First-principles data

Sr₂Ni₃ (P3̄m1), (101̄0) surface plane, 7.0 Å film by HSE06 (remark: doubtful: it includes the strain energy of another functional's geometry) => surface energy 0.7 J/m2
Na₂AuBi (Cmcm), tin dopant on a bismuth site, 1 in 8 by HSE06 => theoretical widest gap near the Fermi level 0.232 eV, theoretical gap between filled and empty levels 0.000 eV
BaSr₂Ti₃O₉ (P4/mmm) by HSE06 => theoretical widest gap near the Fermi level 3.181 eV, theoretical gap between filled and empty levels 3.181 eV
ordered KNi₂Te₀.₅Se₁.₅ (Amm2) by PBEsol => volume 20 Å³/atom
Ta13Nb3 (Amm2) by r²SCAN => density of states within about 0.4 eV of the Fermi level 1.264 states/eV per atom
Mg₃Cd₃S₂Se₄ (Cm), antimony dopant on a selenium site (site 2 of 4), 1 in 12 by HSE12 (remark: doubtful) => theoretical widest gap near the Fermi level 1.106 eV
K2FeCuC6N6 (P-1), neutral N vacancy (site 3 of 3), 32-atom cell by PBEsol+DMFT => largest lasting moment of a d shell in the paramagnet 0.859 μB, largest instantaneous moment of a d shell 0.964 μB
gold, substitutional scandium, 1 in 27 by AM05 => density of states within about 0.4 eV of the Fermi level 0.343 states/eV per atom
Ge5SSe3Te (R3m), Ga substituting for Ge (next to 3 S), 1 in 20 by PBEsol => theoretical widest gap near the Fermi level 0.209 eV, theoretical gap between filled and empty levels 0.000 eV
Au3InSb2 (I4/mmm) by PET-MAD-S 1.6 (machine-learned potential) => formation energy 0.0 eV/atom
SiO2 (P1), Nb substituting for Si (site 2 of 4), 12.5% Nb by PBEsol (remark: doubtful: differences from other cells or methods may come from unequal k-meshes, smearings or other settings) => largest spin moment on one atom 0.438 μB
CoNi₃ (I4/mmm) by r²SCAN => magnetic moment 1.0 μB/atom [measured: CoNi3 (alloy, Fm-3m): saturation moment per atom = 0.9625 μB (magnetic induction)]
Ti (P6/mmm), Li substituting for Ti (14-fold site), 5.56% Li by HSE06 => density of states within about 0.4 eV of the Fermi level 0.679 states/eV per atom
TiV₂Ir (F4̄3m), chromium dopant on a vanadium site (next to 4 Ti and 4 V), 1 in 16 by SevenNet-l3i5 (machine-learned potential) => substitution energy -0.2 eV
Ca3STe2 (P-3m1), (11-20) surface, 6.4 Å film by HSE06 => ionization potential 4.5 eV
Ta₄Mo₂Zn₃Ga (Amm2) by r²SCAN => formation energy 0.0 eV/atom